First-principles data

At the HSE12 level, Fe14AlGa (Cmmm) shows a theoretical VBM–CBM gap of 0.00 eV.

At the r2SCAN meta-GGA level, SnS (Pm-3m) shows a theoretical VBM–CBM gap of 0.00 eV. In the lab, SnS (Pnma) shows a band gap of 1.06 eV (single crystal, 300 K, indirect, XPS and IPES).

According to HSE06 hybrid DFT, BaLaFeSnO6 (Pc) (spins ferromagnetic) has a theoretical VBM–CBM gap of 3.11 eV.

At the N12-SX level, B2Al4P3Sb3 (P-4m2) shows a theoretical VBM–CBM gap of 0.43 eV.

At the r2SCAN meta-GGA level, CoB (Pnma) (+1.5% shear deformation between [100] and [010]) shows a theoretical VBM–CBM gap of 0.00 eV. Measurements on unstrained CoB (Pnma) find a band gap of 0 eV (a metal, no gap).

At the HSE12s level, YNbSe4 (I41/a) shows a theoretical VBM–CBM gap of 1.11 eV.

At the rMGGAC level, Zr2Ir2GaAl (P-6m2) shows a theoretical VBM–CBM gap of 0.00 eV.

According to r2SCAN meta-GGA, LuZnSn (P6_3/mmc) has a theoretical VBM–CBM gap of 0.00 eV.

At the r2SCAN meta-GGA level, Y3NbO7 (Cmcm) ((001)-plane biaxial strain: +0.8%) shows a theoretical VBM–CBM gap of 3.35 eV.

According to HSE06 hybrid DFT, AgCNSe (Pnnm) has a theoretical VBM–CBM gap of 3.00 eV.

At the DFT (PBEsol) level, Hg2MgZn3S6 (Pm) shows a theoretical VBM–CBM gap of 0.80 eV.

According to HSE06 hybrid DFT, Cr2ZnN (P6_3/mmc) has a theoretical VBM–CBM gap of 0.00 eV.

At the r2SCAN0 level, ScGa2AlN4 (Pm) (+4.5% shear deformation between [100] and [010]) shows a theoretical VBM–CBM gap of 4.92 eV.

At the HSE06@PBE level, Ca2BiTaO6 (Amm2) shows a theoretical VBM–CBM gap of 4.27 eV.

According to DFT-LDA, TaMn2Ga (P4/mmm) ((001)-plane biaxial strain: +2.4%) has a theoretical VBM–CBM gap of 0.00 eV.

At the B3LYP level, Sr2CuZn2Sb3 (P6_3/mmc) (pressure: 0.5 GPa) (remark: doubtful) shows a theoretical VBM–CBM gap of 0.19 eV.

According to WC, PtPd2Au (P4/mmm) (+1% biaxial strain in the (001) plane) has a theoretical VBM–CBM gap of 0.00 eV.

According to DSH, PdTl2F6 (P-3m1) has a theoretical VBM–CBM gap of 3.66 eV.

At the vdW-DF-cx level, C18H8N4O2 (C2/m) (pressure: 2 GPa) shows a theoretical VBM–CBM gap of 1.24 eV.

At the vdW-DF level, Ti3Co2Ni (C2/c) (-2.25% uniaxial strain along [001], other dimensions held) shows a theoretical VBM–CBM gap of 0.00 eV.

According to DFT (PBEsol), A-site-ordered perovskite SrCu3Sn4O12 has a theoretical VBM–CBM gap of 0.69 eV.

At the HSE06 hybrid DFT level, CuCrTe2 (R-3m) (remark: doubtful) shows a theoretical VBM–CBM gap of 0.23 eV.

At the HSE06 hybrid DFT level, Cu2GePbP4 (I-4) shows a theoretical VBM–CBM gap of 0.00 eV.

According to OFR2, NaLi3Au4Br8 (R-3m) (+1.2% biaxial strain in the (0001) plane) has a theoretical VBM–CBM gap of 2.86 eV.

At the HSE06 hybrid DFT level, Sc4ZrN5 (I4/m) (+1% biaxial strain in (100), no Poisson relaxation) shows a theoretical VBM–CBM gap of 0.00 eV.

At the WC level, chalcopyrite AgGaSe2 (+1.12% shear deformation between [001] and [110]) shows a theoretical VBM–CBM gap of 0.40 eV. When unstrained AgGaSe2 (I-42d) is measured, the band gap is 1.7 eV (optical absorption edge).

At the DSH level, C2H5PO2 (P1) (pressure: 4 GPa) shows a theoretical VBM–CBM gap of 8.17 eV.

According to r2SCAN meta-GGA, Cr4Al3 (I4/mmm) ((001)-plane biaxial strain: -1.6%) (remark: doubtful) has a theoretical VBM–CBM gap of 0.00 eV.

According to HSE06 hybrid DFT, Cu6MgGe (P4/mmm) (remark: doubtful: it relaxed to a cell whose proportions differ from the given one's by over 8%) has a theoretical VBM–CBM gap of 0.00 eV.

According to HSE06 hybrid DFT, TaW5Mo (Fmm2) (-4.5% biaxial strain in the (001) plane, other dimensions held) has a theoretical VBM–CBM gap of 0.00 eV.

At the HSE06+D3(BJ) level, Hf2NbSnS8 (P2/m) (uniaxial strain ε = +1% along [001]) shows a theoretical VBM–CBM gap of 0.00 eV.

At the WC level, NiGe4 (P3121) (+2% biaxial strain in the (0001) plane, other dimensions held) shows a theoretical VBM–CBM gap of 0.00 eV.